{"compound": "TiNbAl2", "space_group": "Pmmm", "method": "DFT-PBEsol", "remark": "without LO-TO splitting", "highest phonon wavenumber at q = 0 (without LO–TO splitting) [1/cm]": 319}
{"compound": "Ag1 Br6 Na2 Y1", "space_group": "#225", "method": "MACE-MPA-0 (machine-learned potential)", "remark": "without LO-TO splitting", "highest phonon wavenumber at q = 0 (without LO–TO splitting) [1/cm]": 185}
{"compound": "zinc-blende AlP", "space_group": "F-43m", "method": "DFT-PBE", "remark": "without LO-TO splitting", "highest phonon wavenumber at q = 0 (without LO–TO splitting) [1/cm]": 427, "experiment": "zone-centre TO phonon 439.4 cm⁻¹ (zincblende, single crystal)"}
{"compound": "SnSi3O8", "space_group": "P3m1", "method": "SevenNet-l3i5 (machine-learned potential)", "remark": "without LO-TO splitting", "highest phonon wavenumber at q = 0 (without LO–TO splitting) [1/cm]": 1185}
{"compound": "RhNiAl2", "space_group": "P4/mmm", "system": "-3.6% biaxial strain in the (001) plane, other dimensions held", "method": "DFT-PBEsol", "remark": "without LO-TO splitting", "highest phonon wavenumber at q = 0 (without LO–TO splitting) [1/cm]": 437}
{"compound": "zinc-blende SiC", "system": "+3% strain along [110], no Poisson relaxation", "method": "DFT-PBE", "remark": "without LO-TO splitting", "highest phonon wavenumber at q = 0 (without LO–TO splitting) [1/cm]": 769, "experiment": "unstrained SiC (3C (zinc blende), F-43m): highest zone-centre phonon 797.5 cm⁻¹ (292 K, FTIR reflectance)"}
{"compound": "Ga1 In2 Sb3", "space_group": "#119", "method": "PET-OMat-S (machine-learned potential)", "remark": "without LO-TO splitting", "highest phonon wavenumber at q = 0 (without LO–TO splitting) [1/cm]": 190}
{"compound": "zinc-blende Si0.5Ge0.5", "space_group": "#216", "system": "-2.25% isotropic strain within the (001) plane", "method": "DFT-PBE", "remark": "without LO-TO splitting", "highest phonon wavenumber at q = 0 (without LO–TO splitting) [1/cm]": 412, "experiment": "Si0.5Ge0.5 (diamond-type random alloy, Fd-3m): highest zone-centre phonon 490 cm⁻¹ (film, 300 K, Raman scattering)"}
{"compound": "Nb1 S6 Se2 Sn3", "space_group": "#8", "method": "MACE-MPA-0 (machine-learned potential)", "remark": "without LO-TO splitting", "highest phonon wavenumber at q = 0 (without LO–TO splitting) [1/cm]": 311}
{"compound": "rock-salt ZrN", "system": "+3% isotropic strain within the (001) plane", "method": "PET-MAD-S 1.6 (machine-learned potential)", "remark": "without LO-TO splitting", "highest phonon wavenumber at q = 0 (without LO–TO splitting) [1/cm]": 495}
{"compound": "Al1 La1 O3", "space_group": "#156", "method": "DFT-PBEsol", "remark": "without LO-TO splitting", "highest phonon wavenumber at q = 0 (without LO–TO splitting) [1/cm]": 710}
{"compound": "Cs1 K1 Mg1 S2", "space_group": "#115", "method": "DFT-PBEsol", "remark": "without LO-TO splitting", "highest phonon wavenumber at q = 0 (without LO–TO splitting) [1/cm]": 272}
{"compound": "Cd1 O4 Pb1 Zn1", "space_group": "#51", "method": "DFT (r2SCAN)", "remark": "without LO-TO splitting", "highest phonon wavenumber at q = 0 (without LO–TO splitting) [1/cm]": 606}
{"compound": "wurtzite HgTe", "space_group": "P63mc", "system": "+1.2% biaxial strain in the (11-20) plane", "method": "SevenNet-l3i5 (machine-learned potential)", "remark": "without LO-TO splitting", "highest phonon wavenumber at q = 0 (without LO–TO splitting) [1/cm]": 125, "experiment": "HgTe (zinc blende, F-43m): highest zone-centre phonon 116 cm⁻¹ (film, 1.5 K, resonant Raman scattering)"}
{"compound": "Hf2ZrNiSi4", "space_group": "Pm", "method": "MACE-MPA-0 (machine-learned potential)", "remark": "without LO-TO splitting", "highest phonon wavenumber at q = 0 (without LO–TO splitting) [1/cm]": 398}
{"compound": "Cd1 S3 Te1 Zn3", "space_group": "#156", "method": "Stillinger-Weber (force field)", "remark": "without LO-TO splitting", "highest phonon wavenumber at q = 0 (without LO–TO splitting) [1/cm]": 444}
{"compound": "N1 Na1 O3", "space_group": "#155", "system": "[1-100], [0001] shear strain component = +2.25%", "method": "DFT-PBE", "remark": "without LO-TO splitting", "highest phonon wavenumber at q = 0 (without LO–TO splitting) [1/cm]": 1340, "experiment": "N1 Na1 O3 (R-3c): highest zone-centre phonon 1384 cm⁻¹ (powder, film, micro-Raman)"}
{"compound": "CuPt-ordered GaP0.5As0.5", "system": "+2.25% isotropic strain within the (0001) plane", "method": "PET-MAD-S 1.6 (machine-learned potential)", "remark": "without LO-TO splitting", "highest phonon wavenumber at q = 0 (without LO–TO splitting) [1/cm]": 339}
{"compound": "Au3In4Sn2", "space_group": "P-3m1", "system": "P-3m1 order with 67% unlike pairs", "method": "PET-OMat-S (machine-learned potential)", "remark": "without LO-TO splitting", "highest phonon wavenumber at q = 0 (without LO–TO splitting) [1/cm]": 119}
{"compound": "Y2GaAlO6", "space_group": "P-6m2", "method": "DFT-PBEsol", "remark": "without LO-TO splitting", "highest phonon wavenumber at q = 0 (without LO–TO splitting) [1/cm]": 810}
{"compound": "ordered InSb0.6As0.4", "space_group": "#119", "method": "DFT-PBEsol", "remark": "without LO-TO splitting", "highest phonon wavenumber at q = 0 (without LO–TO splitting) [1/cm]": 207}
{"compound": "O6 Pb2 Ti1 Zr1", "space_group": "#8", "method": "MACE-MPA-0+D3(BJ) (machine-learned potential)", "remark": "without LO-TO splitting", "highest phonon wavenumber at q = 0 (without LO–TO splitting) [1/cm]": 710}
{"compound": "H1 Li1 Nb1 O6 Ta1", "space_group": "#146", "method": "MACE-MPA-0 (machine-learned potential)", "remark": "without LO-TO splitting", "highest phonon wavenumber at q = 0 (without LO–TO splitting) [1/cm]": 1347}
{"compound": "O5 Ti1 W1", "space_group": "#107", "method": "DFT (LDA)", "remark": "without LO-TO splitting", "highest phonon wavenumber at q = 0 (without LO–TO splitting) [1/cm]": 1045}
{"compound": "SrNbO3", "space_group": "Pm-3m", "system": "at 20 GPa", "method": "DFT-PBEsol", "remark": "without LO-TO splitting", "highest phonon wavenumber at q = 0 (without LO–TO splitting) [1/cm]": 758}
{"compound": "Cr2 Tl1", "space_group": "#139", "system": "[001] axis strained uniaxially by +1.5%", "method": "DFT-PBEsol", "remark": "without LO-TO splitting", "highest phonon wavenumber at q = 0 (without LO–TO splitting) [1/cm]": 339}
{"compound": "Co3 Ir1 Si4", "space_group": "#146", "system": "[0001] axis strained uniaxially by +1%", "method": "SevenNet-0 (machine-learned potential)", "remark": "without LO-TO splitting", "highest phonon wavenumber at q = 0 (without LO–TO splitting) [1/cm]": 391}
{"compound": "ordered Ge0.25Si0.75", "space_group": "#160", "system": "+2% biaxial (0001) strain at constant perpendicular cell length", "method": "DFT (r2SCAN)", "remark": "without LO-TO splitting", "highest phonon wavenumber at q = 0 (without LO–TO splitting) [1/cm]": 477, "experiment": "Ge0.25Si0.75 (diamond-type random alloy, Fd-3m): highest zone-centre phonon 502 cm⁻¹ (film, 300 K, Raman scattering)"}
{"compound": "Mo1 N2 Ti1", "space_group": "#123", "method": "SevenNet-l3i5 (machine-learned potential)", "remark": "without LO-TO splitting", "highest phonon wavenumber at q = 0 (without LO–TO splitting) [1/cm]": 408}
{"compound": "Ba1 S1 Sb2 Ti2", "space_group": "#123", "method": "PET-OMat-S (machine-learned potential)", "remark": "without LO-TO splitting", "highest phonon wavenumber at q = 0 (without LO–TO splitting) [1/cm]": 407}
{"compound": "C2 Nb3", "space_group": "#62", "method": "MACE-MPA-0 (machine-learned potential)", "remark": "without LO-TO splitting", "highest phonon wavenumber at q = 0 (without LO–TO splitting) [1/cm]": 518}
{"compound": "ordered W0.5Mo0.5O3", "space_group": "#11", "method": "rVV10", "remark": "without LO-TO splitting", "highest phonon wavenumber at q = 0 (without LO–TO splitting) [1/cm]": 1012}